At the r2SCAN+rVV10 level, Hf2S3Se5Ti2 (P1) shows a volumetric mass density of 5.744 g/cm³, a mean NN distance of 2.510 Å, a cell parameter a of 6.236 Å, a b-axis lattice constant of 7.040 Å, a unit-cell parameter c of 7.071 Å and an average distance between S and its 3 nearest neighbours of 2.482 Å. According to r2SCAN+rVV10, RbAg2AuS2 (C2/m) has a directionally averaged hole effective mass (harmonic mean) of 0.505 m_e. At the MACE-MPA-0 (machine-learned potential) level, TaTi2Zr (Fm-3m) shows a lowest zone-center optical phonon frequency (negative if imaginary) of -49.01 cm-1. According to PET-MAD-S 1.6+D3(BJ) (machine-learned potential), PtCl3I (C2/m) (remark: doubtful) has a B0 of 29 GPa. At the DFT-PBEsol level, LaZrPt2Ge2 (P-3m1) shows a volumetric mass density of 10.79 g/cm³, a mean NN distance of 2.700 Å, a cell parameter a of 4.363 Å, a unit-cell parameter c of 7.145 Å and an average distance from the Zr site to its 12 nearest neighbors of 2.909 Å. According to DFT-PBEsol, AuBaIn3 (I4mm) (+2% biaxial strain in the (110) plane) (remark: without LO-TO splitting) has a maximum zone-center phonon frequency (no LO-TO splitting) of 144 cm-1. At the DFT (LDA) level, Ga5HfY2 (I4mm) shows an electronic density of states near the Fermi level (within about 0.2 eV) of 0.491 states/eV per atom. According to DFT-PBEsol, Ca2MgSe3 (Cc) has a B0 of 37 GPa. At the DFT-HSE06 level, HfNV2 (P4/nmm) (on the lattice of TiV2N) shows an electronic density of states near the Fermi level (within about 0.2 eV) of 0.626 states/eV per atom. According to PET-OMat-S (machine-learned potential), MoP2 (C2/m) (-1.5% biaxial strain in the (001) plane) has a total energy per atom referenced to zero strain of 6.393 meV per atom and an average in-plane stress (σxx + σyy)/2 (tensile > 0) of -4.609 GPa. At the DFT-HSE06 level, Br2CdFTl (P21/m) (+1% biaxial strain in the (001) plane, other dimensions held) shows a calculated bandgap of 4.20 eV. At the DFT-r2SCAN level, Ag2AlZn2 (I4/mmm) shows an electrical resistivity at 300 K of 5.5 μΩ-cm. Measurements on N2Si (Pa-3) find a = 4.437 Å. According to DFT-r2SCAN, pyrite-type N2Si has a cell parameter a of 4.440 Å, a volumetric mass density of 4.257 g/cm³, a mean NN distance of 1.612 Å, a distance from nitrogen to the closest atom in its first coordination shell of 1.472 Å and a longest N bond length in the first coordination shell of 1.472 Å. At the r2SCAN+D3(BJ) level, LuO3Y (P21/m) shows a ΔHf of -3.69 eV per atom. According to DFT-r2SCAN, C3Si4Sn3 (R3m) (+3% biaxial strain in the (0001) plane) has a (0001) out-of-plane strain of -1.079 %. According to MACE-MPA-0+D3(BJ) (machine-learned potential), SSb4Se4Te (P2/m) (-1% biaxial strain in the (001) plane) (remark: without LO-TO splitting) has a maximum zone-center phonon frequency (no LO-TO splitting) of 211 cm-1.